First-principles data

GGA-PBEsol run on HfSn₂SiO₈ in Pmmn, No. 59 finished: V/N = 11.1 Å³/atom
GGA-PBEsol run on Mn₂Pd₄InPb in R3̄m, No. 166 finished: V/N = 16.2 Å³/atom
GAM run on ordered CdS₀.₂₅Te₀.₇₅ in P3m1, No. 156 finished: V/N = 35.5 Å³/atom
GGA-PBEsol run on Pb₆SSe₄Te in P3m1, No. 156, -1.2% (0001) biaxial strain finished: V/N = 28.4 Å³/atom
DFT-LDA run on Ga₃PAs₂ in I4̄m2, No. 119 finished: V/N = 21.3 Å³/atom
PET-MAD-S 1.6 (machine-learned potential) run on Sr₅PbS₆ in P3̄1m, No. 162 finished: V/N = 27.7 Å³/atom
PET-OMat-S (machine-learned potential) run on HfSiGe2 in Amm2 finished: V/N = 21.9 Å³/atom
GGA-PBEsol run on rhombohedral BaBiO₃, -3% [0001] uniaxial strain finished: V/N = 16.2 Å³/atom; vs observed: unstrained BaBiO3 (R-3): volume 16.58 Å³/atom (diffraction)
GGA-PBEsol run on RuNiPtTi in F-43m finished: V/N = 13.7 Å³/atom
r2SCAN+D3(BJ) run on ReMo₃S₈ in Imm2, No. 44 finished: V/N = 17.8 Å³/atom
GGA-PBEsol run on InGa₂BP₄ in Amm2, No. 38 finished: V/N = 19.1 Å³/atom
r²SCAN run on Pb₅Ge₄Si₇ in Pm, No. 6 finished: V/N = 25.9 Å³/atom
r²SCAN run on Rh2ZnPdBi8 in Fmmm finished: V/N = 26.1 Å³/atom
PET-OMAD-S+D3(BJ) (machine-learned potential) run on Zr₄SnS₇Se₃ in P3m1, No. 156 finished: V/N = 21.3 Å³/atom
r²SCAN run on BaAgPTe4 in I-4 finished: V/N = 39.7 Å³/atom
GGA-PBEsol run on Cu₂ZnPbS₂Se₂ in Fmm2, No. 42 finished: V/N = 21.7 Å³/atom
r²SCAN run on ordered Cs₀.₅K₁.₅S in Fmmm, No. 69 finished: V/N = 37.0 Å³/atom
SevenNet-0 (machine-learned potential) run on CdSnP₂ in Amm2, No. 38 finished: V/N = 26.5 Å³/atom
LAK run on Al₄CO₄ in Cmc2₁, No. 36, +2% (001) biaxial strain finished: V/N = 12.7 Å³/atom; vs observed: unstrained Al4CO4 (Cmc21): volume 12.46 Å³/atom (diffraction)
GGA-PBEsol run on Au7AgCuSn3 in Imm2 finished: V/N = 18.0 Å³/atom
HSE run on YScNb₃C₄ in Cm, No. 8, +1.2% (001) biaxial strain finished: V/N = 13.6 Å³/atom
GGA-PBEsol run on Ta₂C₃ in Cmcm, No. 63 finished: V/N = 9.9 Å³/atom
r²SCAN run on Pd₂In₃ in P3̄m1, No. 164 finished: V/N = 20.1 Å³/atom
Stillinger-Weber (force field) run on ordered Hg₀.₇₅Zn₀.₂₅Se in Amm2, No. 38, +0.5% (100) biaxial strain finished: V/N = 26.9 Å³/atom